Computed values

When orthorhombic Cl2 F3 I1 Si1 (space group Cmce, orthorhombic) (under 1 GPa) is calculated with N12, the computed smallest direct gap is 2.383 eV. We ran optB88-vdW on ζ′-Au₅Sn (ε_biax = -3% in the (0001) plane) (remark: doubtful: the k-mesh, or the interpolation on it, may be too coarse) and found that its density of states within about 0.2 eV of the Fermi energy is 0.291 states/eV per atom. We ran r2SCAN on tetragonal Au1 Ca1 Ga2 Pd1 (space group I4̄m2, tetragonal) (under 2.5 GPa) and found that its crystal density is 8.402 g/cm^3, its average nearest-neighbor distance is 2.662 angstrom and its mean bond length between the Au site and its 4 nearest neighbours is 2.528 angstrom. We ran r2SCAN on orthorhombic Al6 Ir5 Pt1 (space group Cmmm, orthorhombic) and found that its enthalpy of formation is -1.04 eV/atom. When trigonal Co1 Fe5 Mn2 (space group P3m1, trigonal) is calculated with SevenNet-l3i5 (machine-learned potential), the lowest zone-center optical phonon frequency (negative if imaginary) is 60.08 1/cm. We ran HSE06 on Fe6Co (space group R-3m) (at 4.5 GPa) and found that its computed band gap Eg is 0.00 eV. When rhombohedral Mo1 Nb2 V3 (space group R3̄m, rhombohedral) (-3% biaxial (0001) strain at constant perpendicular cell length) is calculated with mBEEF, the E_strained − E_unstrained is 41.77 meV per atom and the average in-plane stress (tensile positive) is -15.89 GPa. When cubic Ge1 Ir7 (space group Fm3̄m, cubic) is calculated with PBEsol, the density of states within about 0.2 eV of the Fermi energy is 0.770 states/eV per atom. When monoclinic Al7 Ni1 Rh2 Ru4 (space group C2/m, monoclinic) is calculated with PBEsol, the V/N is 12.9 Å³/atom. When MnPd (Pm-3m) is measured, the volume is 15.63 Å³/atom (diffraction). When CsCl-type MnPd is calculated with MS1 (remark: not the ground state), the V/N is 14.8 Å³/atom. When rhombohedral Ir1 La6 O12 (space group R3̄, rhombohedral) (ε_biax = +2% in the (0001) plane) is calculated with r2SCAN, the largest atomic spin magnetic moment is 1.661 Bohr magnetons, the optical transition energy (median) is 6.870 eV, the E_strained − E_unstrained is 8.129 meV per atom and the average in-plane stress (tensile positive) is 4.133 GPa. When HgN3 (space group P21/c) (at 1.5 GPa) is calculated with optB88-vdW, the electron effective mass m* is 1.52 mₑ.